Ba2SrMoO6 (Fm-3m)
functional: r²SCAN
bulk modulus: 115 GPa

Rb3NiH6 (Fm-3m)
functional: PBEsol
bulk modulus: 20 GPa

Cs2CaMn2Te4 (C2/m)
functional: PET-OMat-S (machine-learned potential)
remark: not the ground state
bulk modulus: 18 GPa

MnSi (Pm-3m)
functional: r²SCAN
remark: doubtful
bulk modulus: 257 GPa
measured: MnSi (P213): bulk modulus 167 GPa (X-ray diffraction in a diamond anvil cell)

Hf2Zr2TiSe10 (R3m)
functional: MACE-MPA-0 (machine-learned potential)
bulk modulus: 85 GPa

SrCaY4O8 (F-43m)
functional: HSE06
bulk modulus: 118 GPa

Nb4CrOsB4 (P4/m)
functional: MACE-MPA-0 (machine-learned potential)
bulk modulus: 314 GPa

TiNi3AlGa (Pmm2)
functional: PET-OMat-S (machine-learned potential)
remark: doubtful
bulk modulus: 153 GPa